PBE run on TiGeSi [C2/c], ε_[001] = +1%, uniaxial finished: lattice constant a = 4.935 Å, lattice constant b = 8.467 Å, lattice constant c = 5.046 Å, density = 5.395 g/cm³, mean distance to the nearest neighbour = 2.607 Å, shortest distance from Ti to its first shell of neighbours = 2.612 Å
PBE run on TiV₃O₆ [R3m] finished: lattice constant a = 6.089 Å, lattice constant c = 18.63 Å, density = 2.470 g/cm³, mean distance to the nearest neighbour = 1.772 Å
PBEsol run on FeZn₃C₄ [Immm], under 12 GPa finished: lattice constant a = 3.360 Å, lattice constant b = 4.220 Å, lattice constant c = 10.37 Å, density = 6.777 g/cm³, mean distance to the nearest neighbour = 1.738 Å, shortest distance from Zn to its first shell of neighbours = 2.132 Å
PBE run on Bi₂Sb₂Te₃Se₃, 2D sheet finished: lattice constant a = 4.238 Å, lattice constant b = 7.332 Å, mean distance to the nearest neighbour = 2.900 Å, height between the outermost atoms = 7.675 Å, shortest distance from Sb to its first shell of neighbours = 2.694 Å, longest distance from Sb to its first shell of neighbours = 3.374 Å
PBEsol run on orthorhombic NiGe finished: lattice constant a = 5.323 Å, lattice constant b = 3.437 Å, lattice constant c = 5.737 Å, density = 8.311 g/cm³, mean distance to the nearest neighbour = 2.324 Å, shortest distance from Ge to its first shell of neighbours = 2.324 Å; vs lab value: a = 5.4, b = 3.45, c = 5.85 Å (powder, X-ray diffraction, on the paper's own axes)
PBEsol run on MnInAl [Fmmm], under biaxial strain of -1.6% in the (010) plane finished: lattice constant a = 5.443 Å, lattice constant b = 8.456 Å, lattice constant c = 8.999 Å, density = 6.310 g/cm³, mean distance to the nearest neighbour = 2.561 Å, shortest distance from In to its first shell of neighbours = 2.645 Å
PBE+U run on GdNi₄B₄ [P4₂/nmc] finished: lattice constant a = 5.061 Å, lattice constant c = 7.066 Å
PBEsol run on TaNbN₂ [P-6] finished: lattice constant a = 5.186 Å, lattice constant c = 5.792 Å, density = 11.14 g/cm³, mean distance to the nearest neighbour = 2.071 Å